Computed values

Within rSCAN, cubic perovskite KZnF3 is found to have a calculated smallest valence-to-conduction band gap at the same k-point of 6.567 eV.
Within PBEsol, the cesium potassium zinc selenide CsKZnSe2 (space group No. 115) is found to have a C13 of 20.58 GPa, a C33 of 52.09 GPa, a C44 of 7.52 GPa and a Voigt-Reuss-Hill Poisson ratio ν_VRH of 0.396.
Within PBE, intermetallic Ta2MoZn (space group No. 225) (remark: doubtful) is found to have a total DOS at the Fermi energy of 0.164 states/eV per atom and a Fermi velocity averaged over the Fermi surface of 2.481 10⁵ m/s.
the bismuth tantalum bromide BiTaBr8 (space group No. 10) was studied in r2SCAN+D3(BJ)-ATM, where its lowest zone-center optical phonon frequency (negative if imaginary) equals -25.36 cm-1.
ordered Hf0.25Zr0.25Ti0.5Si (space group No. 6) was studied in PBE, where its density of states N(E) averaged over approximately EF ± 0.2 eV equals 0.282 states/eV per atom.
In experiments on SiO2 (amorphous), the electron mass is 0.5 m_e (film, tunnelling effective mass, thermally grown thin oxide, Fowler-Nordheim tunnelling). Within vdW-DF2, SiO2 (space group Pna21) (+3% biaxial strain in the (001) plane, other dimensions held) is found to have an electron effective mass of 0.57 m_0.
LiAu3 (space group I4/mmm) (+0.75% biaxial strain in the (001) plane) was studied in PBE, where its density of states N(E) averaged over approximately EF ± 0.2 eV equals 0.249 states/eV per atom, its Fermi velocity averaged over the Fermi surface equals 10.54 10⁵ m/s, its energy relative to the unstrained structure equals 0.691 meV atom⁻¹ and its mean in-plane stress σ∥ (positive = tensile) equals 0.901 GPa.
the hafnium titanium tantalum oxide Hf2TiTaO8 (space group No. 10) was studied in SevenNet-l3i5 (machine-learned potential), where its lowest zone-center optical phonon frequency (negative if imaginary) equals 72.08 cm-1.
In the lab, Li2RhAl (F-43m) shows a volume of 13.57 Å³/atom (diffraction). Li2RhAl (space group F-43m) was studied in r2SCAN, where its average volume per atom equals 13.2 Å³/atom.
intermetallic RuNiBi2 (space group No. 164) (+0.8% biaxial strain in the (0001) plane) was studied in PBE, where its strain component in the direction normal to (0001) equals -0.714 %.
Within PBEsol, B2 AgCd is found to have a bulk modulus B0 of 95 GPa.
ordered Hf0.5Zr0.25Ti0.25O2 (space group No. 21) (+1.5% biaxial strain in the (001) plane, other dimensions held) was studied in r2SCAN, where its electron effective mass equals 1.04 m_0.